trigonal LuLa₃O₆ (P3m1), +3.6% axial strain in the [0001] direction
functional: r²SCAN+D3(BJ)
V/N: 15.6 Å3/atom

wurtzite zinc sulfide, -1.2% axial strain in the [11-20] direction
functional: HSE06
theoretical bandgap: 3.27 eV
expt.: unstrained ZnS (P63mc): band gap 3.87 eV

trigonal TiSi₃C₄ (P3m1), under 5 GPa
functional: PBEsol
lowest optical-branch frequency at the BZ center (negative for an imaginary mode): 101.4 cm-1
average lattice thermal conductivity at 300 K: 130.4 W/mK
basal-plane (⊥ c) lattice thermal conductivity at T = 300 K: 171.2 W/mK
c-axis κ_lat at 300 K: 48.75 W/mK
Tr(κ_L)/3 at 300 K with zero isotopic mass variance: 147.8 W/mK

In3GaP3Sb (R3m), on the lattice of In3GaAs3Sb
functional: HISS
theoretical bandgap: 0.68 eV

tetragonal SnZn₂SiP₄ (I-4)
functional: PET-MAD-S 1.6 (machine-learned potential)
remark: without LO-TO splitting
ω_max(Γ): 433 cm-1

orthorhombic Pd₂LaAs₂ (Fmmm)
functional: PBEsol
V/N: 19.0 Å3/atom

chalcopyrite copper indium sulfide (I-42d), +3% biaxial strain in (001), no Poisson relaxation
functional: GW (G0W0 from HSE06)
theoretical E_g^dir: 0.898 eV
expt.: unstrained CuInS2 (I-42d): band gap 1.53 eV (bulk)

monoclinic Al₆Cu (C2/m)
functional: r²SCAN+SOC
V/N: 15.2 Å3/atom

TaTiW (Imma), on the lattice of ZrTiW
functional: vdW-DF3-opt2
theoretical bandgap: 0.00 eV

monoclinic SnGeSi (C2/m), -2.4% biaxial strain in (100), no Poisson relaxation
functional: HSE06
theoretical bandgap: 0.38 eV

tetragonal PdPtSi (P4/nmm)
functional: r²SCAN+rVV10
N(E) within ~0.2 eV of E_F: 0.125 states/eV per atom

tetragonal BiCdSrF (P4/nmm), +2% axial strain in the [110] direction
functional: PET-OMat-S (machine-learned potential)
lowest optical-branch frequency at the BZ center (negative for an imaginary mode): 40.97 cm-1

tetragonal AuRhMg₄ (P4/mmm)
functional: HSE12s
compression modulus: 67 GPa

hexagonal AlAg₂Y (P6₃/mmc), cell parameters taken from YPd₂Al
functional: LAK
theoretical bandgap: 0.00 eV

LaScTa2O8 (C2), -2% biaxial strain in the (100) plane
functional: PBEsol
remark: without LO-TO splitting
ω_max(Γ): 805 cm-1

monoclinic ordered Bi₂S₀.₅Se₂.₅ (C2/m)
functional: PBEsol
V/N: 29.4 Å3/atom